TiBi [P4/nmm, No. 129] by rev-vdW-DF2 -> average DOS within approximately ±0.2 eV of the Fermi level 0.831 states/eV per atom, ⟨vF⟩ 3.921 10⁵ m/s
HfSnS3Te [Cm, No. 8], neutral tin antisite on the sulfur site (SnS) (site 2 of 6), 24 atoms/cell by rVV10 -> average DOS within approximately ±0.4 eV of the Fermi level 0.234 states/eV per atom
K2MnH6 (110) surface [Fm-3m, No. 225], thickness t = 8.6 Å by DFT-LDA -> maximum site-projected spin moment 3.353 μB
SrCuIn3 (100) surface [I4mm, No. 107], thickness t = 6.7 Å by r2SCAN+SOC -> work function 3.74 eV
1T-NbTe2 [P-3m1, No. 164], isolated sheet, 2 layers thick by HSE06+D3(BJ) -> work function 4.75 eV
NbWMn4 [F-43m, No. 216], neutral tungsten antisite on the manganese site (WMn), 24 atoms/cell by r2SCAN meta-GGA -> average outward relaxation of the first-neighbor shell around the defect 0.035 angstrom, maximum atomic displacement in the host lattice 0.054 angstrom
pyrochlore-type In2Si2O7 by HSE06 hybrid DFT -> length of lattice vector a 9.411 angstrom [measured: a = 9.413 Å (powder, X-ray diffraction)]
Ga3AlAs3Sb (11-20) surface [R3m, No. 160], thickness t = 8.2 Å by HSEsol -> electron affinity χ 3.90 eV
WCo8 [I4/mmm], (001) surface, 7.0 Å film by HSE06 hybrid DFT -> net magnetization 1.46 μB per atom
Pb3GeTe12 [I4/mmm, No. 139] by r2SCAN meta-GGA -> average DOS within approximately ±0.4 eV of the Fermi level 0.407 states/eV per atom
Sr6Sb3O2 [I4/mmm, No. 139] by DFT (PBEsol) -> formation energy per atom -1.66 eV per atom
Ba4Sn3GeO12 [P1, No. 1] by r2SCAN meta-GGA -> hole effective mass (harmonic mean over directions) 4.431 m_e